DFT results

At the DFT (PBEsol) level, intermetallic Sc2IrPd (#123) shows a θ_D from the mean sound velocity of 300.8 K.

At the rVV10 level, GeSbS3 (#148) shows a theoretical band-gap energy of 0.32 eV.

According to rVV10, Pt2Se3Te (P3m1) has a lowest optical-branch frequency at the BZ center (negative for an imaginary mode) of 33.45 cm⁻¹.

In the lab, CaSi2 (P-3m1) at ambient pressure shows a volume of 22.25 Å³/atom (diffraction). At the HISS level, AlB2-type calcium disilicide (#191) (at 5 GPa) shows an atomic volume of 18.8 A^3/atom.

At the PET-OMat-S (machine-learned potential) level, intermetallic NbMo2 (#123) shows an atomic volume of 16.5 A^3/atom.

According to DFT (LDA), CaF2-type nickel disilicide (+2.25% biaxial strain in the (110) plane) has a density of electronic states g(E) within roughly 0.2 eV on either side of the Fermi level of 0.309 states/eV per atom, an average Fermi velocity of 6.585 10⁵ m/s, a strain energy of 9.960 meV/atom and an average of the two in-plane principal stresses (tension taken as positive) of 5.454 GPa.

At the hybrid DFT (HSE06) level, NbPd (Pmma) shows a lowest optical-branch frequency at the BZ center (negative for an imaginary mode) of 45.30 cm⁻¹.

At the DFT (r2SCAN) level, titanium gallium boride (Ti3GaB) (#221) shows a lowest optical-branch frequency at the BZ center (negative for an imaginary mode) of 151.6 cm⁻¹.

At the DFT (r2SCAN) level, wurtz-kesterite copper zinc silicon sulfide (+1.2% biaxial strain in the (100) plane) shows a maximum first-shell Cu–neighbour separation r_max of 2.347 Å and a strain perpendicular to the (100) plane of -1.073 %.

According to r2SCAN+rVV10, intermetallic FePt2Ni (#123) (+1% biaxial strain in the (001) plane) has a density of electronic states g(E) within roughly 0.2 eV on either side of the Fermi level of 0.601 states/eV per atom, an average Fermi velocity of 4.212 10⁵ m/s, a spin polarization near E_F of -56.17 % and a maximum local spin moment of 3.452 μ_B.

At the SCAN+rVV10 level, NaTlS2 (P-6m2) shows an atomic volume of 25.7 A^3/atom.

According to PET-MAD-S 1.6 (machine-learned potential), intermetallic ScYIr4 (#216) (remark: without LO-TO splitting) has a highest-frequency Γ mode without LO–TO splitting of 229 cm⁻¹.

At the Stillinger-Weber (force field) level, CdHg2SeTe2 (P3m1) shows a lowest optical-branch frequency at the BZ center (negative for an imaginary mode) of 36.66 cm⁻¹.

At the DFT (r2SCAN) level, intermetallic CaLiAuAl (#36) shows an electron-phonon interaction constant lambda of 0.369 and an electron mean free path at 300 K of 8.015 nm.

According to PET-MAD-S 1.6 (machine-learned potential), intermetallic Zr4Zn3AgIn4 (#44) has an atomic volume of 19.7 A^3/atom.

At the PET-OMAD-S (machine-learned potential) level, tin silicide (SnSi2) (#119) shows an arithmetic mean of the Voigt and Reuss shear moduli of 33.66 GPa, a modulus of elasticity (Hill average) of 86.36 GPa, an elastic modulus C11 of 118.6 GPa, an elastic modulus C12 of 31.45 GPa, an elastic modulus C13 of 49.54 GPa and an elastic modulus C33 of 98.01 GPa.

According to optB88-vdW, intermetallic Mg2Sc3Ag (#123) has a density of electronic states g(E) within roughly 0.2 eV on either side of the Fermi level of 1.085 states/eV per atom.

According to DFT (r2SCAN), magnesium zinc cobalt oxide (Mg2ZnCo2O5) (#44) has an atomic volume of 11.8 A^3/atom.

At the PET-MAD-S 1.6 (machine-learned potential) level, intermetallic MoRu5Al4 (#123) shows an atomic volume of 13.6 A^3/atom.

According to hybrid DFT (HSE06), intermetallic LaPt3Ga4 (#123) has a theoretical band-gap energy of 0.00 eV.

At the r2SCAN+D3(BJ) level, titanium tin platinum sulfide (TiSnPtS6) (#146) (-1.2% biaxial strain in the (0001) plane) shows an atomic volume of 20.5 A^3/atom.

At the optPBE-vdW level, hafnium niobium nitride (HfNbN2) (#194) shows a lowest optical-branch frequency at the BZ center (negative for an imaginary mode) of 80.93 cm⁻¹.

According to PET-OMat-S (machine-learned potential), intermetallic WMoIrCo (#47) has a lowest optical-branch frequency at the BZ center (negative for an imaginary mode) of 113.4 cm⁻¹.

At the DFT (LDA) level, W3Co (Pm-3n) (remark: doubtful: it includes the strain energy of another functional's geometry) shows a ΔE_f of 0.13 eV atom⁻¹.

At the CAM-B3LYP level, ScTlGeCl6 (P312) shows a theoretical smallest valence-to-conduction band gap at the same k-point of 7.252 eV.

According to optB88-vdW, Hf4AgC2S (#187) has an atomic volume of 15.9 A^3/atom.

At the DFT (r2SCAN) level, CuAl4 (R-3m) shows a density of electronic states g(E) within roughly 0.2 eV on either side of the Fermi level of 0.356 states/eV per atom, a polarization-averaged intraband plasma energy of 8.684 eV, an in-plane Drude plasma frequency of 8.795 eV, a free-carrier plasma energy in the c direction of 8.457 eV, a mean ρ_0 × λ over crystal directions of 7.807 10⁻¹⁶ Ω m² and a basal-plane resistivity scaling figure of merit (ρ_0λ) of 7.702 10⁻¹⁶ Ω m².

At the DFT (r2SCAN) level, GaAlAsSb (P3m1) shows a hole effective mass (harmonic mean over directions) of 0.167 m0.

At the B3LYP level, ordered Mg0.5Cd0.5O (#160) shows a theoretical smallest valence-to-conduction band gap at the same k-point of 2.563 eV.

According to rVV10, ordered Si0.25Ge0.75Cl2 (#6) has a hole effective mass (harmonic mean over directions) of 0.423 m0, an arithmetic mean of the Voigt and Reuss shear moduli of 7.33 GPa, a modulus of elasticity (Hill average) of 18.29 GPa, a maximum zone-centre phonon frequency ω_max of the modelled cell of 560.9 cm⁻¹, a SiCl2–GeCl2 mixing energy (Pnma endmembers as reference) of 3.400 meV/atom and a Poisson's ratio from the Hill-averaged bulk and shear moduli of 0.248.

At the Hartree-Fock level, cesium sodium molybdenum fluoride (Cs2NaMoF6) (#225) (remark: without LO-TO splitting) shows a highest-frequency Γ mode without LO–TO splitting of 507 cm⁻¹.

According to DFT (PBEsol), CdSb-type zinc monoarsenide (-1.6% uniaxial strain along [010]) (remark: without LO-TO splitting) has a highest-frequency Γ mode without LO–TO splitting of 254 cm⁻¹.